First-principles data

Within r2SCAN, the monoclinic MgAl2O4 (100) surface in P21/c is found to have a surface energy of 0.89 J/m². Experimentally, MgAl2O4 (spinel, Fd-3m) has a mean surface energy of 1.8 J/m² (surface enthalpy, average over faces, derived indirectly, oxide melt solution calorimetry).

The (150) surface of HfZrCuSi4 in Cmcm was studied in r2SCAN, where its work function equals 4.59 eV.

the monoclinic K4Be3O5 (001) surface in C2/c was studied in r2SCAN, where its surface energy equals 0.42 J/m².

Within r2SCAN, perovskite KNiF3 in Pm-3m is found to have a formation energy of -2.64 eV per atom.

trigonal PbAs2O6 in P-31m was studied in an optimally tuned hybrid (PBE-based, with a spin-orbit correction), where its calculated excess of the least direct gap over the band gap, by the optimally tuned hybrid equals 0.37 eV.

perovskite CaCrO3 was studied in r2SCAN+U+rVV10, where its formation energy equals -2.66 eV per atom.

Within r2SCAN+rVV10, triclinic FeHg7As8P8 in P1 is found to have a density of 6.87 g/cm³, an energy above competing phases of 212 meV/atom, a cohesive energy of 2.49 eV/atom and a states at Fermi level of 0.17 per eV per atom.

monoclinic La5Ru2 in C2/c was studied in r2SCAN, where its net magnetic moment equals 0.00 μB per atom.

Within r2SCAN+rVV10, the (11-1) surface of Zn2Sn2AsP3 in C2 is found to have a semilocal electron affinity of 4.22 eV and a semilocal ionisation energy of 5.25 eV.

The (10-1) surface of Ba3Al3N5 in P-1 (atoms: as cut) was studied in r2SCAN+rVV10, where its semilocal ionisation energy equals 2.51 eV and its semilocal electron affinity equals 0.44 eV.

CsSmGeSe4 in P212121 was studied in HSEsol, where its volume equals 30.9 Å³ per atom. Measurements on it find a volume of 31.04 Å³/atom (298 K, diffraction).

Nb2MnFe3 in P63/mmc was studied in r2SCAN, where its net magnetic moment equals 0.35 μB per atom.